AlBGa$_{2}$Sb$_{4}$ [P3m1, no. 156], (0001) plane strained biaxially by +1% by r²SCAN → cell volume per atom 26.7 Å³/atom
CaP$_{2}$Ru$_{2}$ [I4/mmm, no. 139], in the YbRu$_{2}$P$_{2}$ lattice by HISS → calculated band-gap energy 0.00 eV
LiCuGa2Se2S2 [C2], +1.2% biaxial strain in the (010) plane by PET-OMat-S+D3(BJ) (machine-learned potential) (remark: without LO-TO splitting) → top zone-centre optical mode 422 1/cm
Sr2Mg2PdPtSi4 [C222] by DFT-LDA → cell volume per atom 18.8 Å³/atom
Ga$_{2}$S$_{5}$Sb$_{2}$Se [C2, no. 5] by SevenNet-l3i5 (machine-learned potential) → frequency of the lowest Γ-point optical mode (negative values denote imaginary frequencies) 39.59 1/cm
Cu$_{4}$InRe [F-43m, no. 216] by r²SCAN → longitudinal wave velocity of the polycrystalline aggregate 4.699 km/s, polycrystalline transverse sound velocity 2.222 km/s, elastic-constant Debye temperature T$_{D}$ 314.5 K
C$_{2}$GaPTi$_{4}$ [P-6m2, no. 187] by r²SCAN → calculated density 4.998 g/cm3, mean distance to the closest neighbouring atom 2.267 Å, cell length a 3.129 Å, lattice constant c 12.39 Å, average Ga-site bond length (12 nearest neighbors) 2.975 Å
Ca$_{3}$MgN [Pm-3m, no. 221] by GGA-PBEsol → formation enthalpy -0.49 eV per atom
PbFCl-type FLaSe [P4/nmm, no. 129] by SevenNet-l3i5 (machine-learned potential) → Hill shear modulus 33.53 GPa, Young's modulus (Voigt–Reuss–Hill average) 89.06 GPa, elastic stiffness c11 133.8 GPa, elastic stiffness c12 71.63 GPa, elastic stiffness c13 65.41 GPa, elastic stiffness c33 109.8 GPa
HgHBr [P1] by HSE06+D3(BJ) → calculated band-gap energy 2.83 eV
Mg2Zn3O5 [I-4m2] by GGA-PBEsol → mean high-frequency relative permittivity 4.100, κ$_{l}$,avg (300 K) 27.41 W/(m K), lattice thermal conductivity perpendicular to the c axis at room temperature 31.82 W/(m K), isotopically pure lattice thermal conductivity κ$_{pure}$ at room temperature, averaged over x, y and z 29.36 W/(m K), polarization-averaged long-wavelength refractive index 2.025
AlLa$_{2}$Rh$_{2}$Si [P4mm, no. 99], in the La$_{2}$Co$_{2}$AlSi lattice by HSE → density of states within about 0.2 eV of the Fermi energy 0.367 states/eV per atom
GeSn [R-3m, no. 166], (0001) plane strained biaxially by -2% by GFN1-xTB (tight binding) → E(ε) − E(0) 5.132 meV/atom, mean in-plane normal stress in the tension-positive convention -1.597 GPa
NbO$_{4}$Sr$_{2}$ [I4/mmm, no. 139], -1% [110] uniaxial strain by GGA-PBEsol (remark: without LO-TO splitting) → top zone-centre optical mode 647 1/cm
S$_{3}$Se$_{3}$Ti$_{2}$Zr [P3m1, no. 156] by r²SCAN+D3(BJ) → calculated density 4.445 g/cm3, mean distance to the closest neighbouring atom 2.526 Å, cell length a 3.560 Å, lattice constant c 17.70 Å, average Ti-site bond length (6 nearest neighbors) 2.478 Å
BaCo$_{2}$Sb$_{2}$ [I4/mmm, no. 139] by GGA-PBEsol → cell volume per atom 21.9 Å³/atom
Ba2ScO3Cl [P4/nmm] by r²SCAN → total (electronic + ionic) dielectric constant 16.2
K2NiF4-type Ba$_{2}$O$_{4}$Sn, -1% [110] uniaxial strain by AM05 → mean high-frequency relative permittivity 4.261, polarization-averaged long-wavelength refractive index 2.064
BeCdO2 [I-42d], at 1.5 GPa by TPSSh → calculated band-gap energy 2.32 eV
Ga$_{2}$In$_{2}$SSe$_{3}$ [Pm, no. 6] by r²SCAN+D3(BJ) → m$_{h}$* (harmonic average over directions) 0.315 m0
MgTe$_{4}$Zn$_{3}$ [Amm2, no. 38] by GGA-PBEsol → cell volume per atom 29.2 Å³/atom
Ni$_{3}$Sn$_{4}$ [C2/m, no. 12] by HSE → cell volume per atom 17.6 Å³/atom [experiment: volume = 17.86 Å³/atom (diffraction)]
Cs$_{2}$HgPbS$_{4}$ [C2, no. 5] by DFT-LDA → formation enthalpy -0.73 eV per atom
As$_{2}$Ga$_{5}$N$_{2}$Sb [R3m, no. 160] by SevenNet-0 (machine-learned potential) → frequency of the lowest Γ-point optical mode (negative values denote imaginary frequencies) 28.52 1/cm
CdMgPbSnTe$_{4}$ [P2/m, no. 10] by MACE-MPA-0 (machine-learned potential) → cell volume per atom 31.0 Å³/atom
O$_{2}$Pd [P-3m1, no. 164] by r²SCAN+D3(BJ) (remark: without LO-TO splitting) → top zone-centre optical mode 590 1/cm
MgCdS2 [R3m] by PBEsol+D3(BJ) → cell volume per atom 23.3 Å³/atom
B$_{6}$HfV$_{2}$ [P6/mmm, no. 191] by OFR2 → calculated band-gap energy 0.00 eV
Ga$_{3}$InS$_{2}$Te$_{4}$ [P1, no. 1] by DFT-LDA (remark: doubtful: it includes the strain energy of another functional's geometry) → mixing energy relative to Ga$_{2}$STe$_{2}$ and In$_{2}$STe$_{2}$ in the Cc structure 2.263 meV/atom
GePdSiZr [Pmn2$_{1}$, no. 31] by HSE → formation enthalpy -0.67 eV per atom
CaS$_{2}$Se$_{2}$Zn$_{3}$ [Amm2, no. 38] by GGA-PBEsol → frequency of the lowest Γ-point optical mode (negative values denote imaginary frequencies) -38.07 1/cm
NaAsS2 [C2/c] by GGA-PBEsol → formation enthalpy -0.61 eV per atom